(101)-oriented Fe4CoGa surface (No. 123), d_slab = 10.8 Å; HSE12s; calculated VBM–CBM gap 0.00 eV
Sr2ZnPAs (Cmc21), (110) surface, 4.1 Å film; hybrid DFT (HSE06); calculated VBM–CBM gap 1.61 eV
(010)-oriented LaCu2F6 surface (No. 12), d_slab = 8.1 Å; HISS; calculated VBM–CBM gap 1.42 eV
(100)-oriented PdAg5 surface (No. 65), d_slab = 4.0 Å; hybrid DFT (HSE06); calculated VBM–CBM gap 0.00 eV
cubic BaMoO3; WC; calculated VBM–CBM gap 0.00 eV
lithium tungstate-IV; vdW-DF-C09; calculated VBM–CBM gap 3.70 eV; vs measured: Li2WO4 (R-3): optical gap 4.1 eV (direct-transition Tauc fit, Kubelka-Munk Tauc plot)
(010)-oriented TaW2Mo surface (No. 71), d_slab = 8.9 Å; hybrid DFT (HSE06); calculated VBM–CBM gap 0.00 eV
(110)-oriented Ta5W4Pt surface (No. 123), d_slab = 6.9 Å; hybrid DFT (HSE06); calculated VBM–CBM gap 0.00 eV
LaCoPdSb2 (No. 129); vdW-DF2; calculated VBM–CBM gap 0.00 eV
LaNb2Al4 (I4/mmm); DFT (PBEsol); calculated VBM–CBM gap 0.00 eV
(111)-oriented Pd6Ag2B surface (No. 225), d_slab = 18.5 Å; HSE12s; calculated VBM–CBM gap 0.00 eV
UCrO4 (P21/c), (001) surface, 8.0 Å film; hybrid DFT (HSE06) (remark: doubtful); calculated VBM–CBM gap 3.00 eV
MgPt3O8 (No. 166); DFT (LDA); calculated VBM–CBM gap 0.00 eV
(110)-oriented Rb3RhH6 surface (No. 225), d_slab = 12.2 Å; hybrid DFT (HSE06); calculated VBM–CBM gap 3.23 eV
(110)-oriented L21 CeCu2In surface, d_slab = 4.7 Å; DFT (PBEsol); calculated VBM–CBM gap 0.00 eV; vs measured: bulk CeCu2In (cubic Heusler type, Fm-3m): band gap 0 eV (a metal, no gap)
(100)-oriented W3Si4 surface (No. 139), d_slab = 7.9 Å; v2-sregTM; calculated VBM–CBM gap 0.00 eV
(100)-oriented KCO2H surface (No. 63), d_slab = 11.7 Å; WC; calculated VBM–CBM gap 4.32 eV
YNiSiN, (100) film, ~7 Å thick, indexed on the ordered crystal's axes; PBEsol+DMFT; calculated VBM–CBM gap 0.00 eV
HgGeO3 (R-3c); DFT (PBEsol); calculated VBM–CBM gap 0.00 eV
SrAu2AgGe (Imm2); hybrid DFT (HSE06); calculated VBM–CBM gap 0.00 eV
(001)-oriented Nb2RhAu2 surface (No. 71), d_slab = 14.3 Å; DFT (r2SCAN); calculated VBM–CBM gap 0.00 eV
(10-10)-oriented Y3Cu2In3 surface (No. 189), d_slab = 12.9 Å; hybrid DFT (HSE06); calculated VBM–CBM gap 0.00 eV
trititanium aluminide (Ti3Al) (No. 194), (10-11) facet, d_slab = 10.1 Å; HISS; calculated VBM–CBM gap 0.00 eV; vs measured: bulk Ti3Al (P63/mmc): band gap 0 eV (metallic, no gap)
TlAsS2 (No. 2), sheet, number of layers: 1; HSE12; calculated VBM–CBM gap 2.30 eV; vs measured: bulk TlAsS2 (lorandite, P21/c): band gap 2.25 eV (single crystal, polarized optical spectroscopy)
(110)-oriented Co2Pd2Ni3 surface (No. 44), d_slab = 10.4 Å; DFT (LDA); calculated VBM–CBM gap 0.00 eV
CoAgCu4 (P4mm), (110) surface, 3.7 Å film; hybrid DFT (HSE06); calculated VBM–CBM gap 0.00 eV
CuTa2O6 (P-1), (001) surface, 17.8 Å film; hybrid DFT (HSE06) (remark: not the ground state); calculated VBM–CBM gap 3.69 eV; vs measured: bulk CuTa2O6 (phase not stated): band gap 2.4 eV
(110)-oriented BeCN2 surface (No. 122), d_slab = 8.1 Å; r²SCAN+D4; calculated VBM–CBM gap 5.04 eV
(010)-oriented Nb2Co3Cu surface (No. 40), d_slab = 12.3 Å; HSE12s; calculated VBM–CBM gap 0.00 eV
Pd4Cu (Fmmm); optB86b-vdW; calculated VBM–CBM gap 0.00 eV
ordered Si0.5Ge0.5S (No. 5); r²SCAN+D3(BJ); calculated VBM–CBM gap 0.46 eV
HfZr2S2Te4 (No. 8); HSE12s; calculated VBM–CBM gap 0.00 eV